formula; space group; case; method; remark; highest-frequency Γ mode without LO–TO splitting [cm-1]; lab value
trigonal CdSe6Zn5; P3m1, no. 156; using the MgZn5Se6 cell parameters; r²SCAN; without LO-TO splitting; 247; -
rhombohedral Cd2Hg2S5Zn; R3m, no. 160; -; PET-MAD-S 1.6 (machine-learned potential); without LO-TO splitting; 322; -
cubic dicalcium germanide (Ca2Ge); Fm-3m, no. 225; -; PET-OMat-S (machine-learned potential); without LO-TO splitting; 182; -
Sc4As3Te; Cmmm; -; r²SCAN; without LO-TO splitting; 280; -
rhombohedral AlGaMg3Se6; R3m, no. 160; -1.5% strain applied along the [1-100] axis; r2SCAN+D3(BJ); without LO-TO splitting; 374; -
orthorhombic GaN4Sc2Y; Pmmm, no. 47; -; PBEsol; without LO-TO splitting; 607; -
alpha-dibismuth tritelluride; -; pressurized to 1.5 GPa; r2SCAN+D3(BJ); without LO-TO splitting; 149; Bi2Te3 (tetradymite, R-3m) at ambient pressure: highest zone-centre phonon 134 cm⁻¹ (Raman spectroscopy)
chalcopyrite copper indium selenide; I-42d, no. 122; +0.8% strain applied along the [110] axis; r²SCAN; without LO-TO splitting; 209; unstrained CuInSe2 (I-42d): highest zone-centre phonon 212 cm⁻¹ (unpolarised far-infrared reflectivity)